## 3R-MoS2 [R3m], -2% uniaxial strain along [1-100]
LDA results
calculated minimum direct energy gap: 1.922 eV

## TiSnO4 [I41/amd]
r²SCAN+D3(BJ) results
calculated minimum direct energy gap: 3.461 eV

## CsMg2Cd2P3 [No. 99], keeping the CsMg2Cd2As3 lattice
M05-2X results
calculated minimum direct energy gap: 3.761 eV

## ScNbO4 [Cmc21]
DD-r²SCANH results
calculated minimum direct energy gap: 5.283 eV
observed: ScNbO4 (monoclinic wolframite-type, P2/c): band gap 4.8 eV (powder, UV-vis diffuse reflectance)

## ordered CaS0.5Te0.5 [No. 166]
HSE results
calculated minimum direct energy gap: 3.149 eV

## KNa2VO4 [No. 121], pressure: 2.5 GPa
DD-r²SCANH results
calculated minimum direct energy gap: 7.673 eV

## TaMnCoAl [No. 216], pressure: 1.5 GPa
evGW0@r²SCAN results
calculated minimum direct energy gap: 0.393 eV

## ordered Ga0.2Al0.8P0.4As0.6 [No. 160]
OFR2 results
calculated minimum direct energy gap: 1.725 eV

## CsLi2AsBr6 [No. 148]
optB88-vdW results
calculated minimum direct energy gap: 3.090 eV

## RbCdAs [No. 129]
r²SCAN results
calculated minimum direct energy gap: 0.637 eV

## RuIn3 [No. 136], [110] axis strained uniaxially by +2.4%
HSE results
calculated minimum direct energy gap: 0.994 eV

## ordered In0.5Al0.5P0.5Sb0.5 [No. 25], biaxially strained by -1% in the (001) plane
HSE results
calculated minimum direct energy gap: 0.862 eV